Within r2SCAN, CdHgSe2 (Cm) (-0.75% biaxial strain in the (001) plane) is found to have a calculated direct band gap of 0.175 eV. Within HISS, KLaSe2 (potassium lanthanum selenide) (#166) (lattice fixed to that of KSmSe2) is found to have a calculated direct band gap of 3.568 eV. Ca2SnGeS4 (#10) was studied in B3LYP, where its calculated direct band gap equals 2.383 eV, its isotropic shear modulus μ (Hill approximation) equals 35.84 GPa, its Young's modulus (Voigt–Reuss–Hill average) equals 88.72 GPa, its VRH Poisson's ratio equals 0.238, its aggregate compressional wave velocity V_P equals 5.505 km s⁻¹ and its isotropic aggregate V_S equals 3.229 km s⁻¹. Within HSE06, K2TlAsCl6 (R3) (+1.6% biaxial strain in the (11-20) plane) (remark: doubtful: the cells may differ in a second way, such as a distortion that only some of them made, so their differences needn't come from the stated change) is found to have a calculated direct band gap of 3.223 eV. NaAlO2 (sodium aluminum oxide) (#122) was studied in HSE06, where its calculated direct band gap equals 6.012 eV. Within HISS, InAl3AsBi3 (Amm2) is found to have a calculated direct band gap of 0.460 eV. ZrTiBr8 (P2) (on the lattice of HfZrBr8) was studied in r2SCAN+D3(BJ)-ATM, where its calculated direct band gap equals 2.164 eV. Within HISS, ZnAl2Se4 (zinc aluminum selenide) (#121) (+2% (110) biaxial strain, out-of-plane dimension fixed) is found to have a calculated direct band gap of 3.334 eV, a ΔE vs. the undeformed cell of 6.751 meV/atom and an average in-plane stress (tensile positive) of 2.171 GPa. Experimentally, ZnAl2Se4 (I-4) has a band gap of 3.52 eV (at 13 K, by optical spectroscopy, on a single crystal). delafossite AgAlO2 (#166) (6 GPa) was studied in HSE06, where its calculated direct band gap equals 4.153 eV. Within HSE06, Ca2InSbO6 (C2/m) (+1.6% biaxial strain in the (100) plane) is found to have a calculated direct band gap of 3.831 eV. In the lab, unstrained Ca2InSbO6 (P21/c) shows a band gap of 4.5 eV (powder, diffuse reflectance). Ba2NF (#166) ((0001) biaxial strain, ε = +2.4%) was studied in BLYP, where its calculated direct band gap equals 1.252 eV. Sr2CdAsSb (#36) was studied in TASK, where its calculated direct band gap equals 1.336 eV. Within HSE06, Ga3BN3As (P3m1) is found to have a calculated direct band gap of 0.342 eV, a m_h* (harmonic average over directions) of 0.310 mₑ, an isotropic shear modulus μ (Hill approximation) of 116.9 GPa, a Young's modulus (Voigt–Reuss–Hill average) of 287.0 GPa, a second-order elastic constant C11 of 353.4 GPa and a second-order elastic constant C12 of 100.1 GPa. Within HSE06, MgHg4STe4 (Imm2) (-3% uniaxial strain along [001], other dimensions held) is found to have a calculated direct band gap of 0.406 eV, a ΔE vs. the undeformed cell of 4.920 meV/atom and a σ (uniaxial, tension positive) of -1.630 GPa. La6MoO12 (R-3) was studied in HSE06, where its calculated direct band gap equals 3.760 eV. Within HSE06, GeH2 (#96) is found to have a calculated direct band gap of 2.095 eV. Within HSE06, CdSnPAs (#24) ((100) biaxial strain, ε = -2%) is found to have a calculated direct band gap of 0.765 eV, a ΔE vs. the undeformed cell of 5.960 meV/atom and an average in-plane stress (tensile positive) of -1.742 GPa. Au2SiTe3 (Cmc21) was studied in HSE06+D3, where its calculated direct band gap equals 2.020 eV. Within LDA, zinc-blende CdTe is found to have a calculated direct band gap of 0.449 eV. Experiment gives it a band gap of 1.4 eV (p-type electrode). Within GW (G0W0 from HSE06), PdHgS2 (palladium mercury sulfide) (#156) (lattice fixed to that of PtHgS2) is found to have a calculated direct band gap of 1.392 eV. Sn2CN4 (#41) was studied in HISS, where its calculated direct band gap equals 3.762 eV. Mg2Sb3As (C2) was studied in HSEsol+SOC, where its calculated direct band gap equals 1.208 eV. Within HSE06, Cu2ZnSiSSe3 (Cm) (+1.6% biaxial strain in the (001) plane, other dimensions held) is found to have a calculated direct band gap of 1.631 eV, a ΔE vs. the undeformed cell of 4.938 meV/atom and an average in-plane stress (tensile positive) of 2.297 GPa. Within B3LYP, BaZrAs2O8 (#147) is found to have a calculated direct band gap of 6.252 eV. Within rev-vdW-DF2, NaLuS2 (sodium lutetium sulfide) (#166) ((0001) biaxial strain, ε = -3%) is found to have a calculated direct band gap of 2.895 eV. Within HSE06, Ag2ZnSiO4 (Pc) is found to have a calculated direct band gap of 2.301 eV. Within HISS, K4SeSO6 (#156) ((0001) biaxial strain, ε = -3%) is found to have a calculated direct band gap of 6.552 eV. In2Ga5P7 (R3m) was studied in HSE06, where its calculated direct band gap equals 1.756 eV and its m_h* (harmonic average over directions) equals 0.319 mₑ. Within HSE06, GaAl2B2Sb5 (#44) is found to have a calculated direct band gap of 0.639 eV. Within HSE06, Ca4Bi6O13 (calcium bismuth oxide) (#38) is found to have a calculated direct band gap of 2.987 eV. Measurements on it find a band gap of 2.82 eV (powder, diffuse reflectance). Within evGW0@r2SCAN, MgCd2WO6 (magnesium cadmium tungsten oxide) (#146) (shear strain of +4.5% between the [0001] and [11-20] directions) is found to have a calculated direct band gap of 4.048 eV. palmierite-type Ba3Nb2O8 ((10-10) biaxial strain, ε = -1%) was studied in DSH, where its calculated direct band gap equals 7.702 eV.